First-principles data

We ran r2SCAN on the hexagonal FeGa3Sc3Sn2 (10-10) surface (space group P-62m) (thickness t = 18.0 Å) and found that its calculated VBM–CBM gap is 0.00 eV.
When IrCo4Pt (space group C2) is calculated with PBEsol+DMFT, the largest long-lived d-shell local moment in the paramagnetic state is 0.866 μB, the largest instantaneous d-shell magnetic moment is 1.663 μB and the effective mass enhancement is 2.024.
When neutral W on the Si site (site 1 of 2) in rhombohedral C5Si2TiW2 (space group R3m) (40-atom supercell, referenced to the pure elements) is calculated with r²SCAN+D3(BJ)-ATM, the formation enthalpy is 1.66 eV.
When the (100) surface of Ga4AlPSb4 (space group Imm2) (6.4 Å film) is calculated with HSE06, the calculated VBM–CBM gap is 0.37 eV.
We ran r²SCAN+rVV10 on an atomically thin sheet of monoclinic Hf3S9TeZr2 (space group Cm) (2 ML) and found that its calculated VBM–CBM gap is 0.37 eV.
We ran HSE06 on orthorhombic BCa2ClN2 (space group Pnma) and found that its calculated direct band gap is 4.514 eV. Experimentally, it has a band gap of 3.99 eV (powder, diffuse reflectance).
We ran r2SCAN on Mg2Pt5As2 (space group P4/mmm) and found that its volume is 16.7 A^3/atom.
We ran MS1 on a (001)-oriented film of SiWZr (about 8 Å thick, orientation given in the ordered crystal's axes, with tantalum in place of the outermost zirconium) and found that its N(E) within ~0.2 eV of EF is 0.608 states/eV per atom.
When rhombohedral F6FrPt (space group R-3m) is calculated with PBEsol, the N(E) within ~0.4 eV of EF is 0.970 states/eV per atom.
When triclinic Cu3Ga9In2La6Zn10 (space group P1) (middle dopant pair) is calculated with optPBE-vdW (remark: doubtful: it includes the strain energy of another functional's geometry), the pair interaction energy E_int (negative values indicate attraction) is 0.144 eV.
When monoclinic Br6GeMn2 (space group C2/m) is calculated with r²SCAN+rVV10, the net spin moment is 1.11 μB per atom.
When an atomically thin sheet of monoclinic Mo4NbSSe9 (space group Cm) (1L nanosheet) is calculated with r2SCAN (remark: doubtful), the work function Φ is 5.61 eV.
When monoclinic AgITe (space group C2/m) is calculated with HISS+SOC, the calculated VBM–CBM gap is 1.11 eV.
We ran r2SCAN on trigonal Ni2Se3Sn (space group P-3m1) and found that its c33 is 72.66 GPa, its c44 is 30.21 GPa, its Poisson's ratio (Voigt–Reuss–Hill average) is 0.308, its longitudinal sound speed in the polycrystalline material is 3.812 km/s, its transverse sound velocity vt of the polycrystalline aggregate is 2.006 km/s and its Debye temperature from elastic constants is 249.9 K.
We ran HSE06 on the (11-20) surface of Nb3TiC2Ge2 (space group P3m1) (7.9 Å film) and found that its work function Φ is 3.93 eV.
When SrCaMg4As2P2 (space group Cmmm) is calculated with r2SCAN (remark: doubtful), the orientationally averaged effective hole mass (harmonic average) is 0.477 m₀.